DFT results

We ran PET-OMat-S (machine-learned potential) on CdPb3SeTe3 (space group Cm) and found that its mean atomic volume is 32.9 A^3/atom.
We ran PBEsol on Ni3Pd3GeSi5 (space group P4mm) (ε_[110] = -1.2%, uniaxial) and found that its mean atomic volume is 12.8 A^3/atom.
We ran PET-OMat-S (machine-learned potential) on PdSc2Sb3 (space group P-4m2) and found that its mean atomic volume is 23.0 A^3/atom.
We ran PBEsol on Sc4RhCo2Hg (space group R-3m) (+2.4% biaxial strain in the (0001) plane) and found that its mean atomic volume is 17.1 A^3/atom.
We ran PBEsol on Mn2CoSi3 (space group Cmmm) (+4.5% uniaxial strain along [100]) and found that its mean atomic volume is 13.3 A^3/atom.
We ran BEEF-vdW on AlLiAgSc (space group F-43m) and found that its mean atomic volume is 17.3 A^3/atom.
We ran PBEsol on NbW4Cr5 (space group P4/mmm) and found that its mean atomic volume is 13.6 A^3/atom.
We ran r2SCAN on Ni2RuTiSi5 (space group P3m1) and found that its mean atomic volume is 14.0 A^3/atom.
We ran r2SCAN on Al3CoNb2 (space group R-3m) and found that its mean atomic volume is 14.7 A^3/atom.
When NbTa3K4O12 (space group Im-3m) (+2% equibiaxial strain in (111)) is calculated with PBEsol, the mean atomic volume is 13.0 A^3/atom.
We ran rev-vdW-DF2 on PtTaSe3Te (space group Cm) and found that its mean atomic volume is 23.4 A^3/atom.
We ran r2SCAN on InLi6Ba2 (space group P-3m1) (ε_[0001] = -1.5%, uniaxial) and found that its mean atomic volume is 29.3 A^3/atom.
When orthorhombic SiSe2 (space group Ibam) (+3% equibiaxial strain in (001)) is calculated with r2SCAN+D3(BJ), the mean atomic volume is 29.6 A^3/atom. In the lab, unstrained SiSe2 (Ibam) shows a volume of 28.25 Å³/atom (diffraction).
When CuPtRhTi (space group Pmmm) (at a pressure of 6 GPa) is calculated with PBEsol, the mean atomic volume is 13.3 A^3/atom.
When Kr (space group Fm-3m) is calculated with r2SCAN+D3(BJ), the mean atomic volume is 46.3 A^3/atom.
When ordered Nb0.5Ta1.5C (space group C2/m) (+1.5% equibiaxial strain in (001)) is calculated with MACE-MPA-0 (machine-learned potential), the mean atomic volume is 14.1 A^3/atom.